Simulation summary

formula; space group; system; functional; remark; result; observed
ordered Hf0.875Ti0.125O2; P1; -; DFT-HSE06; -; volume 11.1 Å³ per atom; -
NiVO4; C2/m; -; r2SCAN+U; -; "density 4.31 g/cm³; energy above competing phases 117 meV/atom"; -
GeV3O9; P4/ncc; -; r2SCAN+U; -; "density 3.37 g/cm³; energy above competing phases 35 meV/atom"; -
Li2B2Se5; Cmcm; -; HSE06+D3; -; volume 21.3 Å³ per atom; Li2B2Se5 (C2/c): volume = 18.25 Å³/atom (diffraction)
Ni2SiO4; Fd-3m; -; r2SCAN+DMFT at 600 K, paramagnetic; -; "largest instantaneous local moment along one axis by DMFT 1.91 μB; paramagnet's largest lasting local moment along one axis by DMFT 1.88 μB; gap of the paramagnet by DMFT 6.3 eV"; -
NaCaAsO4; Cmcm; -; DFT-r2SCAN; -; magnetic moment 0.00 μB per atom; -
Sc2Se3; Fddd; -; DFT-r2SCAN; -; "density 4.48 g/cm³; energy above competing phases -100 meV/atom; cohesive energy 5.10 eV/atom"; density = 4.55 g/cm³ (Sc2S3 type, orthorhombic, 298 K), cohesive energy = 4.91 eV per atom (heats of formation)
B2 MgAu; Pm-3m; (221) surface; DFT-r2SCAN; -; work function 3.91 eV; -
ilmenite MgSnO3; -; -; DFT-HSE06; -; calculated band gap 4.51 eV; MgSnO3 (phase not stated): optical gap = 3.38 eV (film, direct allowed, spray-deposited from 1:1 Mg:Sn solution, annealed at 500 C, Tauc plot)
γ-CuCl; -; -; DFT-r2SCAN; -; bulk modulus 57 GPa; bulk modulus = 38.1 GPa (powder, high-pressure neutron diffraction)
Pr2Sm3Sn4; P21/c; -; DFT-r2SCAN; 4f moments left out; magnetic moment 0.00 μB per atom; -
TaNb2C2; R-3m; -; DFT-r2SCAN; -; volume 12.9 Å³ per atom; -